Calculated properties

DFT (PBEsol) gives Zn₃Pd₂Sc [P4mm, #99] (remark: without LO-TO splitting) an ω_max(Γ) of 239 cm⁻¹.
DFT (PBEsol) gives MoInO₄F [C2/m, #12] (remark: without LO-TO splitting) an ω_max(Γ) of 977 cm⁻¹.
rVV10 gives β-SeO2 [Pmc21] (-1.6% biaxial strain in the (001) plane) (remark: without LO-TO splitting) an ω_max(Γ) of 853 cm⁻¹.
PET-OMat-S (machine-learned potential) gives MAX-phase InZr₂N ((0001) plane strained biaxially by +0.75%) (remark: without LO-TO splitting) an ω_max(Γ) of 485 cm⁻¹.
DFT (PBEsol) predicts that La2O3 [R-3] (remark: without LO-TO splitting) has an ω_max(Γ) of 537 cm⁻¹. When La2O3 (P-3m1) is measured, the highest zone-centre phonon is 408 cm⁻¹ (single crystal, Raman spectroscopy).
PET-OMAD-S (machine-learned potential) gives ZnAu₂SiS₄ [I4̄2m, #121] (remark: without LO-TO splitting) an ω_max(Γ) of 472 cm⁻¹.
DFT (r2SCAN) predicts that AlIn₃P₃As [Amm2, #38] (remark: without LO-TO splitting) has an ω_max(Γ) of 398 cm⁻¹.
DFT (PBEsol) predicts that BiAuOSe [Cmme] (remark: without LO-TO splitting) has an ω_max(Γ) of 392 cm⁻¹.
DFT (PBEsol) gives PbZnAg₂Te₄ [I4̄2m, #121] (remark: without LO-TO splitting) an ω_max(Γ) of 182 cm⁻¹.
PET-OMAD-S (machine-learned potential) gives AlTa₃C₂ [P6₃/mmc, #194] (+1.5% axial strain along [11̄00] at fixed cross-section) (remark: without LO-TO splitting) an ω_max(Γ) of 648 cm⁻¹.
SevenNet-l3i5 (machine-learned potential) gives AuPbAs [P3m1] (on the lattice of AuSbAs) (remark: without LO-TO splitting) an ω_max(Γ) of 138 cm⁻¹.
HISS predicts that SnMn₂ [I4/mmm, #139] (remark: doubtful; without LO-TO splitting) has an ω_max(Γ) of 179 cm⁻¹.
DFT (PBEsol) predicts that VYN₂ [P6₃/mmc, #194] (in the YNbN₂ lattice) (remark: without LO-TO splitting) has an ω_max(Γ) of 609 cm⁻¹.
PET-OMat-S (machine-learned potential) predicts that Sr2MgZn [P4/mmm] (remark: without LO-TO splitting) has an ω_max(Γ) of 156 cm⁻¹.
DFT (PBEsol) predicts that Ti2MoNi [Fm-3m] (remark: without LO-TO splitting) has an ω_max(Γ) of 269 cm⁻¹.
HSE06+D3(BJ) gives PO₂ [Im3̄, #204] (remark: without LO-TO splitting) an ω_max(Γ) of 1502 cm⁻¹.
DFT (PBEsol) predicts that SnBaSSe [Pmm2, #25] (remark: without LO-TO splitting) has an ω_max(Γ) of 215 cm⁻¹.
PET-OMat-S (machine-learned potential) predicts that Ga₂Cu₂SeTe₃ [C2, #5] ((001) plane strained biaxially by -2.4%) (remark: without LO-TO splitting) has an ω_max(Γ) of 220 cm⁻¹.
DFT (PBEsol) predicts that Ti6Al3CN2 [C2/m] (on the lattice of Hf6Al3CN2) (remark: without LO-TO splitting) has an ω_max(Γ) of 589 cm⁻¹.
DFT (r2SCAN) predicts that Al₅GaAs₆ [C222, #21] (remark: without LO-TO splitting) has an ω_max(Γ) of 394 cm⁻¹.
r2SCAN+D3(BJ) predicts that Al₂Mg₂S₂Se₃ [P3̄m1, #164] (remark: without LO-TO splitting) has an ω_max(Γ) of 582 cm⁻¹.
DFT (PBEsol) predicts that SnIrTa [F4̄3m, #216] (remark: without LO-TO splitting) has an ω_max(Γ) of 198 cm⁻¹.
DFT (PBEsol) predicts that BaLaTe2 [R-3m] (+1% biaxial strain in the (0001) plane) (remark: without LO-TO splitting) has an ω_max(Γ) of 137 cm⁻¹.
DFT (PBEsol) predicts that ZnCdMg₂Se₄ [P4̄m2, #115] ((110) plane strained biaxially by +2%) (remark: without LO-TO splitting) has an ω_max(Γ) of 326 cm⁻¹.